ZrTiO4 (Cmmm), -1.5% uniaxial strain along [001] by PET-MAD-S 1.6+D3(BJ) (machine-learned potential) (remark: without LO-TO splitting) => highest Γ-point phonon frequency 803 cm^-1; vs lab value: unstrained ZrTiO4 (zirconium titanate, Zr/Ti disordered, Pbcn): highest zone-centre phonon = 790 cm⁻¹ (powder, Raman spectroscopy)
Zr4HgGeC2 (P-6m2, No. 187) by PET-MAD-S 1.6 (machine-learned potential) (remark: without LO-TO splitting) => highest Γ-point phonon frequency 547 cm^-1
Al4PAs3 (Cm, No. 8) by PBE (remark: without LO-TO splitting) => highest Γ-point phonon frequency 401 cm^-1
alpha-tungsten carbide, +0.5% biaxial strain in the (0001) plane by PBE (remark: without LO-TO splitting) => highest Γ-point phonon frequency 597 cm^-1